DFT results

ordered Sn$_{3.5}$Ge$_{2.5}$Pb in Cm | PET-MAD-S 1.6 (machine-learned potential) | shear modulus (Hill average): 21.22 GPa | Young's modulus (Hill average): 55.02 GPa | Poisson's ratio (Hill average): 0.296 | longitudinal speed of sound in a polycrystal: 3.491 km/s | transverse speed of sound in a polycrystal: 1.878 km/s | elastic Debye temperature: 197.2 K
TiAg$_2$Al in Fm$\bar{3}$m | PBEsol | bulk modulus: 130 GPa
RuCo$_4$Ni in Amm2 | r2SCAN (remark: doubtful: it includes the strain energy of another functional's geometry) | formation energy: 0.1 eV per atom
Nb3Sb in Pm-3n | r2SCAN | volume: 18 Å³ per atom; vs measured: volume = 18.19 Å³/atom (diffraction)
chalcopyrite ZnSiAs$_2$ | HSE06 | computed smallest direct gap: 1.819 eV | hole mass (harmonic mean over directions): 0.210 m_e; vs measured: smallest direct gap = 2.13 eV (300 K, A transition, electroreflectance)
Zr$_3$Ni$_4$Ge$_2$Si$_2$ in Immm | PBEsol | lowest optical phonon at the zone centre (negative if imaginary): 102.0 cm⁻¹
hexagonal VSi$_2$, -2% uniaxial strain along [0001] | TPSS | density of states within about 0.2 eV of the Fermi level: 0.534 states/eV per atom
C$_{12}$H$_4$N$_2$S$_2$ in P$\bar{1}$ | PBEsol+D3(BJ) (remark: doubtful: it includes the strain energy of another functional's geometry) | formation energy: 0.3 eV per atom
NaCuS in Cmcm | MACE-MPA-0 (machine-learned potential) | bulk modulus: 39 GPa
ordered YAs$_{0.5}$Sb$_{0.5}$ in P3m1 | r2SCAN | formation energy: -1.5 eV per atom
Cs$_2$PbTe$_2$ in Ibam, -1.2% biaxial strain in the (001) plane | HSE06 (remark: doubtful) | hole mass (harmonic mean over directions): 0.997 m_e
As$_2$O$_3$ in R3m, -3% uniaxial strain along [1-100], other dimensions held | GLLB-SC | computed band gap: 5.7 eV; vs measured: unstrained As2O3 (monoclinic, P21/c): band gap = 4.0 eV
CrRh in Amm2 | MACE-MPA-0 (machine-learned potential) | volume: 13 Å³ per atom
Co2Cu4AgPt in Pmm2 | r2SCAN (remark: doubtful: it includes the strain energy of another functional's geometry) | formation energy: 0.1 eV per atom
Y$_3$P$_2$ in R$\bar{3}$m | RPA@r²SCAN | formation energy: -1.4 eV per atom
HfTaS3Te in P3m1 | r2SCAN (remark: doubtful) | density of states within about 0.2 eV of the Fermi level: 0.459 states/eV per atom